Crystal; Space group; System; lab value; Functional; Remark; Computed band gap [eV]
MgAg2SiS4; No. 111; -; -; LDA; -; 1.19
intermetallic Nb5Ni; No. 65; 10 GPa; -; LDA; -; 0.00
zincblende HgTe; -; -3% (001) biaxial strain; unstrained HgTe (F-43m): band gap 0.0 eV (300 K); MN12-SX; -; 0.00
ordered GaP0.8As0.2; No. 160; in the unit cell of Ga5P4Sb; unstrained GaP0.8As0.2 (alloy, F-43m): band gap 2.06 eV (polycrystal, indirect, photovoltaic and luminescence); LDA; -; 0.92
NbS2F2; P-1; at 2 GPa; -; DD-RSH-CAM; -; 3.41
Ti3Zr3Au2; R32; on the lattice of Ti3Nb3Au2; -; WC; -; 0.00
Cd2Sn2As2BiSb; No. 5; 0.5 GPa; -; HSE06; doubtful: the gap is so narrow that the bands may be crossed or inverted; 0.11
Hf3Pt2SSe9; P3m1; -; -; r²SCAN+rVV10; -; 0.47
anatase-type ZrO2; I41/amd; -; ZrO2 (P21/c): band gap 5.3 eV; WC; -; 3.88
3R-TaS2; -; -1% (0001) biaxial strain; -; HSEsol; -; 0.00
In4Se3; R-3m; on the lattice of In4Te3; unstrained In4Se3 (Pnnm): band gap 0.65 eV; LDA; -; 0.00
Li2HgSnSeTe3; No. 8; uniaxial ε_[010] = +2.4%, ε⊥ = 0; -; GW (G₀W₀@r²SCAN); -; 1.38
intermetallic Ti4Mg3; No. 191; in the unit cell of Ti4Al3; -; r2SCAN; -; 0.00
Ca2BiSbO6; No. 12; -; -; LDA; -; 2.02
tantalum nickel silicide (TaNiSi); No. 216; +1% (001) biaxial strain; -; HISS; -; 0.00
calcium cadmium oxide (CaCd3O4); No. 221; -; -; WC; -; 0.00
intermetallic Hf2ZrGa3; No. 65; -; -; LDA; -; 0.00
ordered TlCd0.5Zn0.5F3; No. 123; +2.4% biaxial strain parallel to (001), zero out-of-plane strain; -; HSE06; -; 5.06
calcium lead tin telluride (CaPbSn2Te4); No. 10; -; -; mBEEF; -; 0.62
ordered In0.25Ga0.25Al0.5N; No. 166; -; -; HSE06; -; 3.39
orthorhombic SiS2; -; -1.5% [100] uniaxial strain; -; DD-RSH-CAM; -; 5.00
Cu3AsS4; No. 215; +2.4% (001) biaxial strain; unstrained Cu3AsS4 (Pmn21): band gap 1.24 eV; PBEsol+D3; -; 0.00
potassium mercury aluminum sulfide (KHg2AlS4); No. 23; -; -; r²SCAN0; -; 3.48
Al3As2N; Cmc21; -; -; r2SCAN; -; 1.98
yttrium gold sulfide (YAuS2); No. 166; -; -; evGW0@r²SCAN; -; 3.26
intermetallic Mg4Sc4CoNi; No. 65; -; -; SOGGA11; -; 0.00
Zr2As; I4/mmm; +2% uniaxial strain along [001]; -; LAK; -; 0.00
MgGeZn3O5; No. 44; -; -; r2SCAN; -; 0.26
KNaRb2Se2; P4mm; -; -; r²SCAN0; -; 3.15
ordered In0.5Ga0.5Sb0.75As0.25; No. 156; -3% (0001) biaxial strain; -; HSE06; -; 0.00
ordered Al0.5In0.5N; No. 115; uniaxial ε_[100] = +3%, ε⊥ = 0; Al0.5In0.5N (alloy, wurtzite, P63mc): optical gap 2.56 eV (film, sputtered on sapphire, degenerate n-type 10^20-10^21 cm-3, Burstein-Moss shifted); optB88-vdW; -; 0.84
La2Hf2O7; C2/m; -; La2Hf2O7 (amorphous): optical gap 5.18 eV (film, indirect, as-grown, transmittance Tauc plot); r2SCAN; -; 4.58